## rutile O2Sn [No. 136]
PBE results
volume: 12.6 Å³ per atom
measured: volume = 11.97 Å³/atom (diffraction)

## CuSn4 [No. 68]
r2SCAN results
volume: 24.0 Å³ per atom

## BC2Sc2 [No. 69]
PET-OMAD-S (machine-learned potential) results
volume: 11.5 Å³ per atom

## CdHgSe4Zn2 [No. 25]
PET-MAD-S 1.6 (machine-learned potential) results
volume: 25.8 Å³ per atom

## ferroelectric orthorhombic O2Zr
PBEsol results
volume: 11.2 Å³ per atom
measured: volume = 11.28 Å³/atom (diffraction)

## NiAl3 [P21/m]
PBEsol results
volume: 14.2 Å³ per atom

## AsB4N3 [No. 215]
PBEsol results
volume: 7.7 Å³ per atom

## GeTe [No. 62]
PBE results
volume: 27.6 Å³ per atom
measured: GeTe (Fm-3m): volume = 27.27 Å³/atom (diffraction)